First-principles data

## Ga2TeSe, sheet, +2% biaxial strain in its plane
DFT-PBEsol results
lowest Γ-point phonon frequency excluding acoustic modes (imaginary reported as negative): 47.81 1/cm

## TaWMo2Se8 in Cm, no. 8
GFN1-xTB (tight binding) results
lowest Γ-point phonon frequency excluding acoustic modes (imaginary reported as negative): 17.54 1/cm

## Cd4HfSnO8 in P2/m, no. 10
MACE-MPA-0 (machine-learned potential) results
lowest Γ-point phonon frequency excluding acoustic modes (imaginary reported as negative): 61.17 1/cm

## ScNbMo2Fe2 in Imm2, no. 44
DFT-PBE results
lowest Γ-point phonon frequency excluding acoustic modes (imaginary reported as negative): 88.95 1/cm

## ordered In0.5Ga0.5Se, 2D sheet, under an in-plane biaxial strain of +1.5%
PET-MAD-S 1.6+D3(BJ) (machine-learned potential) results
lowest Γ-point phonon frequency excluding acoustic modes (imaginary reported as negative): 42.83 1/cm

## ordered AlP0.5As0.5 in Pm, no. 6, uniaxial strain ε = +1.6% along [010]
DFT-PBE results
lowest Γ-point phonon frequency excluding acoustic modes (imaginary reported as negative): 72.89 1/cm
orientationally averaged electronic relative permittivity ε_r,∞: 8.839
static refractive index n(0) averaged over directions: 2.973

## Ti3MoCo8 in R3m, no. 160
PET-OMat-S (machine-learned potential) results
lowest Γ-point phonon frequency excluding acoustic modes (imaginary reported as negative): -53.12 1/cm

## Ti2HfMoC4 in C2/m
PET-OMAD-S (machine-learned potential) results
lowest Γ-point phonon frequency excluding acoustic modes (imaginary reported as negative): 146.3 1/cm

## Se in P3121, at 1.5 GPa
PBE+D3(BJ) results
lowest Γ-point phonon frequency excluding acoustic modes (imaginary reported as negative): 136.2 1/cm

## CdHgZnS3 in P3m1, no. 156
PET-MAD-S 1.6 (machine-learned potential) results
lowest Γ-point phonon frequency excluding acoustic modes (imaginary reported as negative): 25.81 1/cm

## YGa2AlN4 in Pm, no. 6
PET-OMAD-S (machine-learned potential) results
lowest Γ-point phonon frequency excluding acoustic modes (imaginary reported as negative): 111.5 1/cm

## GaBP2 in Ima2
PET-MAD-S 1.6 (machine-learned potential) results
lowest Γ-point phonon frequency excluding acoustic modes (imaginary reported as negative): 97.92 1/cm

## Hf3Zr3SiN7 in I4mm, no. 107
PET-OMAD-S (machine-learned potential) results
lowest Γ-point phonon frequency excluding acoustic modes (imaginary reported as negative): -371.4 1/cm

## ordered CsI0.5Br0.5 in Fm-3m, no. 225, under biaxial strain of -1.6% in the (001) plane
SevenNet-0 (machine-learned potential) results
lowest Γ-point phonon frequency excluding acoustic modes (imaginary reported as negative): 36.52 1/cm

## ordered Ge0.125Si0.875 in Amm2, no. 38, at p = 6 GPa
GFN1-xTB (tight binding) results
lowest Γ-point phonon frequency excluding acoustic modes (imaginary reported as negative): 64.50 1/cm

## tetragonal BaTiO3 in P4mm, no. 99, uniaxial strain ε = -0.8% along [001]
DFT-PBE results
lowest Γ-point phonon frequency excluding acoustic modes (imaginary reported as negative): -146.2 1/cm
orientationally averaged electronic relative permittivity ε_r,∞: 5.884
static refractive index n(0) averaged over directions: 2.426
optical anisotropy Δn (n_e − n_o): -0.214
lab value: unstrained BaTiO3 (P4mm): electronic permittivity 5.8 (square of refractive index), refractive index 2.365 (at 546 nm); unstrained BaTiO3 (tetragonal, P4mm): size of the birefringence 0.055 (single crystal, at 589 nm, 298 K)

## ordered Sn0.25Si0.75 in Fmm2, no. 42, under +5.4% shear between [100] and [001]
DFT-PBEsol results
lowest Γ-point phonon frequency excluding acoustic modes (imaginary reported as negative): 88.17 1/cm

## calcite-type ScBO3
DFT-PBEsol results
lowest Γ-point phonon frequency excluding acoustic modes (imaginary reported as negative): 175.3 1/cm
orientationally averaged electronic relative permittivity ε_r,∞: 3.954
static refractive index n(0) averaged over directions: 1.988
lab value: refractive index 1.78 (at 589 nm, least principal value, handbook value in mineralogists' notation)

## Fe5Pd4Pt in P4/mmm, no. 123
PET-OMat-S (machine-learned potential) results
lowest Γ-point phonon frequency excluding acoustic modes (imaginary reported as negative): 48.33 1/cm

## 2H-SiC in P63mc, no. 186, under biaxial strain of +1.2% in the (10-10) plane
MEAM (force field) results
lowest Γ-point phonon frequency excluding acoustic modes (imaginary reported as negative): 267.5 1/cm

## W2MoSi6 in C222, no. 21, uniaxial strain ε = -0.5% along [001]
optB88-vdW results
lowest Γ-point phonon frequency excluding acoustic modes (imaginary reported as negative): 145.5 1/cm

## CsNaCd8As6 in Pmmm
MACE-MPA-0 (machine-learned potential) results
lowest Γ-point phonon frequency excluding acoustic modes (imaginary reported as negative): -73.68 1/cm

## ordered K0.5Li0.5BiO3 in R32, no. 155
MACE-MPA-0 (machine-learned potential) results
lowest Γ-point phonon frequency excluding acoustic modes (imaginary reported as negative): -166.9 1/cm

## Nb4BPS2 in P-3m1, no. 164
SevenNet-l3i5 (machine-learned potential) results
lowest Γ-point phonon frequency excluding acoustic modes (imaginary reported as negative): 75.69 1/cm

## gamma-Mg2GeO4
DFT-PBEsol results
lowest Γ-point phonon frequency excluding acoustic modes (imaginary reported as negative): 204.2 1/cm
orientationally averaged electronic relative permittivity ε_r,∞: 3.381
static refractive index n(0) averaged over directions: 1.839
optical anisotropy Δn (n_e − n_o): 0.000
lab value: refractive index 1.768 (spinel, at 589 nm)

## GeSi2 in P3m1, no. 156, -3% strain along [0001], no Poisson relaxation
GFN1-xTB (tight binding) results
lowest Γ-point phonon frequency excluding acoustic modes (imaginary reported as negative): 58.18 1/cm

## wurtzite InSb, under biaxial strain of -1% in the (10-10) plane
PET-MAD-S 1.6 (machine-learned potential) results
lowest Γ-point phonon frequency excluding acoustic modes (imaginary reported as negative): 33.98 1/cm

## CoPdNi2 in I4/mmm, no. 139
SevenNet-0 (machine-learned potential) results
lowest Γ-point phonon frequency excluding acoustic modes (imaginary reported as negative): 141.3 1/cm

## NbAs in I41md, no. 109
DFT-PBE results
lowest Γ-point phonon frequency excluding acoustic modes (imaginary reported as negative): 140.6 1/cm

## IrNi in Cmmm, no. 65
SevenNet-l3i5 (machine-learned potential) results
lowest Γ-point phonon frequency excluding acoustic modes (imaginary reported as negative): -89.34 1/cm

## LaTiO2S in P4/mmm
DFT-PBE results
lowest Γ-point phonon frequency excluding acoustic modes (imaginary reported as negative): -136.1 1/cm

## ordered Cd0.5Zn0.5Se in R3m, no. 160
DFT-PBE results
lowest Γ-point phonon frequency excluding acoustic modes (imaginary reported as negative): 41.90 1/cm